First-principles data

In the lab, NaBiS2 (alloy, Fm-3m) shows a band gap of 1.4 eV (nanostructure, optical absorption). PBE+D3 predicts that the (11-20) surface of NaBiS2 in R-3m (4.0 Å film) has a calculated lowest direct bandgap of 2.488 eV.
LDA predicts that a (101)-oriented surface of Fe-Mn compound FeMn in P4/mmm (11.9 Å slab) (remark: doubtful) has a calculated Eg of 0.00 eV.
rev-vdW-DF2 gives a (010)-oriented surface of FeB-type HfSi (3.8 Å slab) a calculated Eg of 0.00 eV.
r2SCAN+rVV10 gives Mn substituting for Ni in LuNi2B2C in I4/mmm (1 in 10) a density of states within about 0.4 eV of the Fermi energy of 0.254 states/eV per atom.
rev-vdW-DF2 gives a sheet of CoNiBr4 in C2/m (1 layer) (remark: doubtful: the cells may be in different spin or electronic states, so their differences needn't come from the stated change) a largest atomic spin magnetic moment of 2.415 Bohr magnetons.
PBE gives ordered InTe0.5Se0.5 in Pmn2_1 a mean atomic volume of 31.6 Å^3/atom.
PBEsol predicts that antifluorite Na2S has an average electronic part of the relative permittivity of 3.552, a direction-averaged n(0) of 1.885 and a refractive index difference ne − no of 0.000.
HSEsol gives a Cd substitutional on Al (next to 4 As) in ordered AlP0.5As0.5 in R3m (1/16 substitution) a calculated max. energy gap near EF of 1.414 eV and a calculated ε(lowest unoccupied) − ε(highest occupied) of 0.000 eV.
PBE gives a (11-20)-oriented surface of NbMo2CN2 in P3m1 (8.8 Å slab) a density of states within about 0.2 eV of the Fermi energy of 0.414 states/eV per atom.
r2SCAN gives a (100)-oriented surface of theta-Al2O3 (5.8 Å slab) an IP of 7.31 eV.
Experiment gives RbAuI3 (C2/m) a volume of 40.85 Å³/atom (295 K, diffraction). PBEsol gives the rubidium gold iodide RbAuI3 in C2/m a mean atomic volume of 39.1 Å^3/atom.
PBEsol predicts that the (010) surface of InGaS3 in Cm (5.8 Å film) (remark: doubtful: it includes the strain energy of another functional's geometry) has an E_surf of 0.46 J m-2.
PET-OMat-S (machine-learned potential) gives a (001)-oriented surface of ZrSi2-type HfSi2 (9.1 Å slab) an E_surf of 1.52 J m-2.
r2SCAN gives a Cd substitutional on Zn (site 2 of 2) in ordered Mg0.25Zn0.75Te in Pmm2 (1/12 substitution) a length of lattice vector a of 4.395 Å, a b of 8.803 Å, a lattice constant c of 6.251 Å, an average nearest-neighbor distance at the 4-coordinate dopant site of 2.809 Å and a ΔV/V (per-atom volumes) of 1.348 %.
Experimentally, NiTe2 (P-3m1) has a formation enthalpy of -21 kcal/mol, or -0.304 eV/atom (298 K). PBE predicts that 1T-NiTe2 in P-3m1 has a ΔEf of -0.19 eV per atom.
r2SCAN predicts that ZnSnO3 in C2/m has a conduction-band effective mass of 0.27 m_0.
PBE+D3(BJ) predicts that a neutral Ti vacancy in TiMoS4 in P-6m2 (24-atom cell) (remark: doubtful: the cell, or its vacuum, may be too small for this result) has an average outward breathing displacement of the defect's nearest neighbours of 0.178 Å and a maximum host-atom displacement Δr_max of 1.663 Å.
r2SCAN predicts that In6P4SbAs in C2 (remark: doubtful: it includes the strain energy of another functional's geometry) has an In3P2As–In3P2Sb mixing energy (C2221 endmembers as reference) of 5.050 meV per atom.
HSE06 gives ordered HfSe0.5S1.5 in P-3m1 a calculated Eg of 1.52 eV.
rev-vdW-DF2 predicts that a sheet of ScGe2SbS5 in P3m1 (1 layer) (remark: doubtful) has an electron affinity (EA) of 5.70 eV.
vdW-DF-C09 predicts that a (100)-oriented surface of nickel silicide NiSi in Pmmn (5.9 Å slab) has a density of states within about 0.2 eV of the Fermi energy of 0.367 states/eV per atom.
LDA gives a Mg substitutional on Al in copper gallium aluminum oxide CuGaAl4O8 in F-43m (1/8 substitution) a density of states within about 0.4 eV of the Fermi energy of 0.207 states/eV per atom.
TPSS predicts that Ti4CN in I-4m2 has a density of states within about 0.4 eV of the Fermi energy of 0.597 states/eV per atom.
rev-vdW-DF2 predicts that neutral Pd on the Au site in Pd-Au compound Pd2Au in Immm (27-atom simulation cell, Au-rich chemical potentials) (remark: doubtful: it includes the strain energy of another functional's geometry) has a ΔEf of 0.12 eV.